Calculated properties

Calculations on tetragonal Mo4W2TaTi (P4/mmm) (under biaxial strain of +0.75% in the (001) plane) with PET-OMAD-S (machine-learned potential) yield a mean atomic volume of 15.7 A^3/atom.
With MEAM (force field), we obtain for trigonal CuCo (P3m1) a mean atomic volume of 11.5 A^3/atom.
With DFT-PBE, we obtain for CrVTe4 (Imma) (at 2 GPa) a mean atomic volume of 25.5 A^3/atom.
Calculations on Zr2As3PS12 (Pm) with PET-MAD-S 1.6 (machine-learned potential) yield a mean atomic volume of 26.8 A^3/atom.
Calculations on tetragonal ordered W0.75Mo0.25O3 (P4/mmm) (under biaxial strain of +1% in the (001) plane) with SevenNet-0 (machine-learned potential) yield a mean atomic volume of 14.6 A^3/atom.
When MnCrO4 (Cmcm) at ambient pressure is measured, the volume is 12.84 Å³/atom (298 K, diffraction). With DFT-PBEsol, we obtain for orthorhombic MnCrO4 (Cmmm) (at a pressure of 15 GPa) a mean atomic volume of 8.7 A^3/atom.
Calculations on Fe2Ni (Cmme) with MACE-MPA-0 (machine-learned potential) yield a mean atomic volume of 11.7 A^3/atom.
Experiment gives Zn13Fe (C2/m) a volume of 14.66 Å³/atom (293 K, diffraction). With DFT-PBEsol, we obtain for zeta-Zn13Fe a mean atomic volume of 13.7 A^3/atom.
With SevenNet-l3i5 (machine-learned potential), we obtain for ScAl5N6 (R3) a mean atomic volume of 11.2 A^3/atom.
Calculations on orthorhombic ordered Hf0.25Zr0.25Ti0.5O2 (C222) (-0.8% uniaxial deformation along [001]) with MACE-MPA-0 (machine-learned potential) yield a mean atomic volume of 13.2 A^3/atom.
Calculations on hexagonal ordered GaSe0.5S0.5 (P-6m2) (under biaxial strain of -2.4% in the (0001) plane) with r²SCAN+rVV10 yield a mean atomic volume of 22.2 A^3/atom.
With DFT-PBE, we obtain for BeZnS2 (P3m1) a mean atomic volume of 17.3 A^3/atom.